DFT results

Crystal, Symmetry, System, Functional, Remark, Result, measured
InTa4Te4Se4(001), F-43m, 11.2-Å-thick slab, PBEsol, -, work function 4.63 eV, -
InGa2P3, P3m1, "gallium-site titanium (site 1 of 2), 1 in every 8 substituted", LDA, doubtful: it includes the strain energy of another functional's geometry, substitution energy 0.52 eV, -
YInN2, I41/amd, "(001) surface, 7.0 Å film", LAK, -, electron affinity 3.65 eV, -
Si-III(001), -, H-capped slab of thickness 10.0 Å, r2SCAN, -, distance between the film's outermost nuclei other than H 7.801 Å; shortest distance between two atoms other than H 2.306 Å, -
Nb6InPb, Pm-3, -, r2SCAN, -, volume 18.9 Å³ per atom, -
Mg3Li2As2Se, P4/mmm, "selenium-site iodine, 1 in every 4 substituted", PET-OMAD-S (machine-learned potential), -, substitution energy 1.25 eV, -
ZnCdBe2Te3Se(010), Cm, 4.1-Å-thick slab, PBEsol, -, surface energy 0.30 J/m², -
KCuS2, Cmcm, -, PBEsol, -, computed smallest direct gap 0.833 eV, -
Cr3LiO8, Pnnm, "neutral vacancy on the chromium sublattice (4-fold site), periodic cell with 48 atoms", r2SCAN, not the ground state, mean outward shift of the defect site's first shell of neighbours -0.148 Å; largest shift of a host atom 1.069 Å, -
VTiCN, P4/mmm, -, PBEsol, -, energy of formation -1.19 eV per atom, -
TiSiC2, P3m1, "(11-20) surface, 6.4 Å film", HSE06, -, ionization potential 4.95 eV, -
AlW2Ti2C3, P3m1, "aluminum-site germanium (next to 6 Al and 6 Ti), 16.7% Ge substitution", r2SCAN, -, density of states within about 0.4 eV of the Fermi level 0.296 states/eV per atom, -
GeSc2SeTe3(100), Imm2, 11.6-Å-thick slab, PBE, -, mean distance to the nearest neighbour 2.702 Å; distance between the film's outermost nuclei 9.534 Å; shortest distance between two atoms 2.545 Å, -
GaInSSe, P63mc, "2D form, thickness 1 layer", LDA, doubtful, ionization potential 6.10 eV, -
GaIn2N3(100), Cmc21, 15.6-Å-thick slab, PBE, -, computed smallest direct gap 0.430 eV, -
monoclinic Ga2O3(100), -, 17.9-Å-thick slab, vdW-DF2, -, ionization potential 7.41 eV, -
TaSSe, P63mc, "sheet, 1 layer", PBE+D3(BJ), -, cleavage energy 0.58 J/m², -
GeBiSbSe4, R3m, "2D form, thickness 1 layer", PET-OMAD-S (machine-learned potential), doubtful: it includes the strain energy of another functional's geometry, energy of formation -0.26 eV per atom, -
NiSi(010), Pmmn, 9.8-Å-thick slab, PET-OMAD-S (machine-learned potential), -, surface energy 1.87 J/m², -
AlGa7P8, P3m1, "neutral aluminum antisite on the gallium site (site 6 of 7), supercell size: 48 atoms, reference: pure elements", PBEsol, -, defect formation energy -0.34 eV, -
VMnO4, -, "(100)-oriented slab, thickness ≈ 10 Å, indexed as {110} in the underlying tetragonal cell, Se substituted for the outermost O", PBE, -, mean distance to the nearest neighbour 1.942 Å; height between the outermost atoms 10.60 Å; distance from a replaced site to the nearest atom of the rest of the film 2.472 Å, -
Sn3Ag7Au2, Amm2, -, PBEsol, -, volume 18.8 Å³ per atom, -
TaK3O8, I-42m, "neutral vacancy on the oxygen sublattice (5-fold site), periodic cell with 24 atoms", r2SCAN, -, mean outward shift of the defect site's first shell of neighbours -0.609 Å; largest shift of a host atom 0.609 Å, -
hcp Zn(10-10), -, 6.8-Å-thick slab, PBE, -, computed band gap 0.00 eV, "bulk Zn (P63/mmc): band gap = 0 eV (a metal, no gap)"
SrSbP, P4/nmm, -, RPBE, doubtful, density of states within about 0.4 eV of the Fermi level 0.219 states/eV per atom, -
In4Ga2Al2Sb3As5, Cm, -, PBE, -, energy of formation -0.22 eV per atom, -
α-quartz GeO2(0001), P3221, 5.7-Å-thick slab, PBEsol, -, mean distance to the nearest neighbour 1.721 Å; distance between the film's outermost nuclei 4.816 Å; shortest distance between two atoms 1.656 Å, -
ReMoS4, Pmmn, -, PBE+D3(BJ), -, lowest optical phonon at the zone centre (negative if imaginary) 33.35 cm⁻¹, -
NiRu(10-10), R-3m, 3.8-Å-thick slab, PBE, -, density of states within about 0.2 eV of the Fermi level 2.139 states/eV per atom, -
KNa2AuO, P4/mmm, -, PBEsol, -, density 4.500 g/cm³; mean distance to the nearest neighbour 2.547 Å; mean distance from K to its 2 nearest neighbours 2.618 Å; mean distance from Na to its 2 nearest neighbours 2.292 Å, -
CoFeB2, Pmn21, -, PET-OMat-S (machine-learned potential), -, shear modulus (Hill average) 139.4 GPa; Young's modulus (Hill average) 357.9 GPa, -
AlB2-type TaB2, P6/mmm, "neutral B vacancy, under +0.75% of biaxial strain in the (0001) plane, 24-atom cell", PBE, -, density of states within about 0.4 eV of the Fermi level 0.268 states/eV per atom, -